Calculations on ZrWSe₂Te₂ [P3m1] with PBE+D3(BJ) yield a formation energy from the elements of -0.6 eV per atom.
With MACE-MPA-0 (machine-learned potential), we obtain for Ca2SrIrO6 [Fm-3m] a formation energy from the elements of -2.0 eV per atom.
With PBEsol, we obtain for Sr2RuTaO6 [P4/mmm] a formation energy from the elements of -2.6 eV per atom.
With SCAN, we obtain for Pt₂GaBi [Pmmn] (remark: doubtful: it includes the strain energy of another functional's geometry) a formation energy from the elements of -0.5 eV per atom.
With PBE, we obtain for Ba₂OTe [P3m1] a formation energy from the elements of -1.8 eV per atom.
Calculations on MgAl2S2Se2 [C2] with PBEsol yield a formation energy from the elements of -1.1 eV per atom.
With TPSS, we obtain for HfVSiGe [Cm] (remark: doubtful) a formation energy from the elements of -0.3 eV per atom.
With PBE, we obtain for Rb₂VPAs [Immm] (remark: doubtful: it includes the strain energy of another functional's geometry) a formation energy from the elements of -0.1 eV per atom.
Calculations on Ho₂HfV₂Ga₆ [Pmmn] with PBE yield a formation energy from the elements of -0.4 eV per atom.
With r²SCAN+D3(BJ)-ATM, we obtain for Bi₄O₃Te₃ [C2] a formation energy from the elements of -0.6 eV per atom.
Calculations on AgAuS [Pnma] with AM05 yield a formation energy from the elements of 0.1 eV per atom.
With LDA, we obtain for WMoSe₃Te [P3m1] (remark: doubtful: it includes the strain energy of another functional's geometry) a formation energy from the elements of -0.5 eV per atom.
Calculations on AlNbO4 [Imm2] with PBE yield a formation energy from the elements of -2.8 eV per atom.
With PBE, we obtain for VMoB₄ [P6̄m2] a formation energy from the elements of -0.5 eV per atom.
With PBE, we obtain for PdPt3 [Pmmm] (remark: doubtful: it includes the strain energy of another functional's geometry) a formation energy from the elements of 0.0 eV per atom.
With PBEsol, we obtain for Fe₃AuAlB₇ [Pm] a formation energy from the elements of -0.1 eV per atom.
With rVV10, we obtain for MoIrGe₂ [P2₁] (remark: doubtful: it includes the strain energy of another functional's geometry) a formation energy from the elements of 0.0 eV per atom.
Calculations on Nb₂TiVO₈ [Cm] with PBE (remark: doubtful: it includes the strain energy of another functional's geometry) yield a formation energy from the elements of -2.6 eV per atom.
Calculations on Hf₃Nb₂Se₈Te₂ [P3m1] with PBE (remark: doubtful: it includes the strain energy of another functional's geometry) yield a formation energy from the elements of -1.0 eV per atom.
Calculations on K₅SeCl₃ [P6̄2m] with LDA yield a formation energy from the elements of -1.6 eV per atom.
Calculations on Ga₆PN₅ [P31m] with PET-OMAD-S (machine-learned potential) yield a formation energy from the elements of -0.5 eV per atom.
Calculations on BaSrScTaO₆ [P4₂/mmc] with PBEsol yield a formation energy from the elements of -3.3 eV per atom.
Calculations on HgS [P6₃mc] (P63mc configuration 2 prior to optimization) with r2SCAN yield a formation energy from the elements of -0.2 eV per atom. In the lab, HgS (α (cinnabar), P3121) shows a formation enthalpy of -58.2 kJ/mol (298 K).
Calculations on Sr₂ZrNbO₆ [P4/mmm] with r2SCAN (remark: doubtful: it includes the strain energy of another functional's geometry) yield a formation energy from the elements of -3.3 eV per atom.
Calculations on LuNbO2 [R-3m] with MACE-MPA-0 (machine-learned potential) yield a formation energy from the elements of -2.3 eV per atom.
Calculations on HfTaCN [P3m1] with PBEsol yield a formation energy from the elements of -0.8 eV per atom.
With r²SCAN+rVV10, we obtain for TiMoAl₂ [P4/mmm] a formation energy from the elements of -0.3 eV per atom.
Calculations on Hf₂V₂GeSi [P4mm] with optB88-vdW (remark: doubtful: it includes the strain energy of another functional's geometry) yield a formation energy from the elements of -0.6 eV per atom.
Calculations on Ca3TiCAs2 [P-6m2] with PBEsol yield a formation energy from the elements of -0.4 eV per atom.
With rev-vdW-DF2, we obtain for Ge₂SnN₄ [R3m] (remark: doubtful: it includes the strain energy of another functional's geometry) a formation energy from the elements of 0.0 eV per atom.
With MACE-MPA-0 (machine-learned potential), we obtain for beta′-AgZn [Pm3̄m] a formation energy from the elements of 0.0 eV per atom. When AgZn (Pm-3m) is measured, the formation enthalpy is -13 kJ/mol.
Calculations on ordered Ga₀.₅Al₀.₅P [Cm] with MACE-MPA-0 (machine-learned potential) yield a formation energy from the elements of -0.5 eV per atom.